| Formula | Space group | Case | Functional | Volume per atom [Å^3/atom] | expt. |
|---|---|---|---|---|---|
| In₂AlPSb₂ | No. 44 | - | PBEsol | 29.4 | - |
| anatase TiO2 | I41/amd | -0.5% uniaxial strain along [110] | GFN1-xTB (tight binding) | 10.2 | unstrained TiO2 (I41/amd): volume 11.37 Å³/atom (298 K, diffraction) |
| edgarbaileyite (Hg₆Si₂O₇) | - | +1% [010] uniaxial strain | CHGNet 0.3.0 (machine-learned potential) | 18.8 | unstrained Hg6Si2O7 (C2/m): volume 16.74 Å³/atom (diffraction) |
| TiNbSi₄ | No. 38 | - | PBE | 14.7 | - |
| TiZr2TaSi4 | Pmmm | - | PBEsol | 16.1 | - |
| HfZr3O8 | Pmm2 | - | r2SCAN+D3(BJ) | 12.7 | - |
| RhAuPb₄ | No. 97 | +2% (001) biaxial strain | PBE | 25.3 | - |
| NiAs-type NiS | - | +1% [1-100] uniaxial strain | LDA | 12.5 | unstrained NiS (P63/mmc): volume 13.71 Å³/atom (300 K, diffraction) |